Y2HfZrO7 (Cm) by DFT-PBE -> hole mass (harmonic mean over directions) 1.737 m_e
RuCoIrSi6 (Imm2) by DFT-PBE -> density of states within about 0.2 eV of the Fermi level 0.346 states/eV per atom
Hf3GeO8 (P-4m2) by PET-OMat-S (machine-learned potential) -> volume 11 Å³/atom
CdZnW2O8 (P2), +1.5% shear strain between [001] and [010] by DFT-PBEsol -> energy relative to the unstrained cell 0.501 meV/atom, shear stress 0.901 GPa
NaRhGe3 (I4mm) by PET-OMat-S (machine-learned potential) -> lowest optical phonon at the zone centre (negative if imaginary) 85.21 cm⁻¹
Y2V2AlSb (Amm2) by DFT-PBEsol (remark: not the ground state) -> density of states within about 0.2 eV of the Fermi level 1.075 states/eV per atom, spin polarisation near the Fermi level -1.92 %, largest spin moment on one atom 1.163 μB
Ga3AlN2As2 (P3m1) by r2SCAN+D3(BJ) -> density of states within about 0.2 eV of the Fermi level 0.124 states/eV per atom
hexagonal GaP by WC (remark: without LO-TO splitting) -> highest zone-center phonon 370 cm-1 [expt.: GaP (F-43m): highest zone-centre phonon = 364.2 cm⁻¹ (far-infrared ellipsometry)]
CrHfCN (P4/mmm) by DFT-PBEsol -> lowest optical phonon at the zone centre (negative if imaginary) 147.8 cm⁻¹
SrCu3Mn4O12 (Im-3) by PBE+U -> formation energy -1.7 eV/atom
CaPb5SnGeO2 (Amm2) by DFT (LDA) -> volume 23 Å³/atom
In2Al3P5 (R3m) by PET-OMat-S (machine-learned potential) -> bulk modulus 72 GPa